First-principles data

PBE predicts that CdZn3S2Te2 [Amm2] (Ima2 order) has a theoretical VBM–CBM gap of 0.6 eV.

PBE+D3(BJ) gives Cl<sub>6</sub>PbSn [R3, no. 146] a C<sub>13</sub> of 6.12 GPa, a C<sub>33</sub> of 17.04 GPa, a C<sub>44</sub> of 5.82 GPa and a ν<sub>VRH</sub> of 0.319.

PBE+D3 predicts that Al<sub>2</sub>As<sub>2</sub>Ga<sub>3</sub>Sb<sub>3</sub> [Imm2, no. 44] has a mean atomic volume of 27 Å^3/atom.

LDA gives bronze-phase titanium(IV) oxide ((001) in-plane biaxial strain of +1.6%) an electron effective mass m* of 2.29 m_e. Experiment gives unstrained TiO2 (anatase, I41/amd) an electron mass of 1 m_e (approximate).

PBEsol gives CaLi<sub>2</sub>O<sub>7</sub>Ta<sub>2</sub> [I4/mmm, no. 139] a mean atomic volume of 12 Å^3/atom.

HSE06 predicts that CuReO4 [Fd-3m] has a theoretical smallest direct gap of 2.886 eV.

optB88-vdW predicts that La2IrIn8 [P4/mmm] (+2.4% biaxial strain in the (001) plane) has a mean atomic volume of 27 Å^3/atom. In experiments on unstrained La2IrIn8 (P4/mmm), the volume is 24.79 Å³/atom (293 K, diffraction).

PET-MAD-S 1.6 (machine-learned potential) predicts that ZrMoGeSi3 [Amm2] (remark: without LO-TO splitting) has a highest optical phonon frequency at Γ of 324 cm⁻¹.